We ran r2SCAN+rVV10 on Nb2Ni3RhAl6 (space group I4mm) (at 20 GPa) and found that its volume is 12 Å³ per atom.

When Al3Cu2AgZr2Sc (space group No. 38) is calculated with r2SCAN, the volume is 17 Å³ per atom.

We ran PBEsol on Zn2Ca (space group No. 227) and found that its volume is 19 Å³ per atom.

We ran HISS on MgAg2Zn3 (space group P6/mmm) and found that its volume is 18 Å³ per atom.

We ran PBEsol on ordered In0.8Al0.2As (space group No. 44) and found that its volume is 27 Å³ per atom.

When HfNbBN (space group R3m) is calculated with MACE-MPA-0 (machine-learned potential), the volume is 12 Å³ per atom.

We ran HSE03 on AlZn2Ag3 (space group No. 65) and found that its volume is 16 Å³ per atom.

We ran vdW-DF on SbInS3 (space group No. 161) and found that its volume is 27 Å³ per atom.

When Be3ZnSeTe3 (space group R3m) is calculated with GFN1-xTB (tight binding), the volume is 22 Å³ per atom.

When Sc2Se2Te (space group No. 71) is calculated with PET-OMAD-S (machine-learned potential), the volume is 26 Å³ per atom.

When ZnSc3C (space group No. 221) is calculated with MS0, the volume is 18 Å³ per atom.

We ran r2SCAN on ordered Cd0.2Hg0.4Zn0.4Te (space group No. 160) and found that its volume is 33 Å³ per atom.

We ran optPBE-vdW on ZnMg5O6 (space group No. 115) and found that its volume is 15 Å³ per atom.

When GaB2P2Sb (space group No. 156) is calculated with PBEsol, the volume is 16 Å³ per atom.

When Ag2Ca3Ge (space group No. 123) is calculated with LDA, the volume is 22 Å³ per atom.

In experiments on unstrained MgGeO3 (C2/c), the volume is 10.88 Å³/atom (293 K, diffraction). We ran PBEsol on post-perovskite magnesium metagermanate (space group No. 63) (biaxially strained by -1% in the (100) plane) and found that its volume is 9 Å³ per atom.

When PbTiZrN2 (space group No. 63) is calculated with HSE06, the volume is 18 Å³ per atom.

When Ga2AlAsSb2 (space group Imm2) is calculated with HSE06, the volume is 27 Å³ per atom.

When Cd3SnSeTe3 (space group No. 160) is calculated with PET-OMAD-S (machine-learned potential), the volume is 27 Å³ per atom.

When PdCs2H3Cl (space group No. 38) is calculated with r2SCAN, the volume is 25 Å³ per atom.

When MgCa2N2 (space group No. 12) (biaxially strained by +1% in the (001) plane) is calculated with HSE06, the volume is 18 Å³ per atom.

We ran r2SCAN+D3(BJ)-ATM on Lu2Ba3Se6 (space group No. 139) and found that its volume is 33 Å³ per atom.

When ordered InAs0.25Sb0.75 (space group No. 25) is calculated with HSE06, the volume is 33 Å³ per atom.

We ran PET-MAD-S 1.6 (machine-learned potential) on ordered GaP0.25Sb0.75 (space group No. 160) and found that its volume is 27 Å³ per atom.

When YLu3O6 (space group No. 156) is calculated with PBEsol, the volume is 13 Å³ per atom.

We ran optB86b-vdW on Pt3YP (space group No. 99) (biaxially strained by -3% in the (001) plane) and found that its volume is 17 Å³ per atom.

We ran PBEsol on InZrHf2C (space group No. 123) and found that its volume is 18 Å³ per atom.

As measured, Cu3Pd (P4/mmm) has a volume of 12.50 Å³/atom (diffraction). When Cu3Pd (space group No. 139) is calculated with PBEsol, the volume is 12 Å³ per atom.

We ran PET-MAD-S 1.6 (machine-learned potential) on Zr2La2O5Te2 (space group No. 139) (P = 6 GPa) and found that its volume is 19 Å³ per atom.

We ran SevenNet-l3i5 (machine-learned potential) on BiLaRb2S4 (space group No. 10) and found that its volume is 30 Å³ per atom.

We ran HSE06 on Cs2SrCdCl6 (space group Fm-3m) and found that its volume is 33 Å³ per atom.

We ran Tersoff (force field) on Ge3Si (space group P-4m2) (-1.5% uniaxial strain along [001]) and found that its volume is 22 Å³ per atom.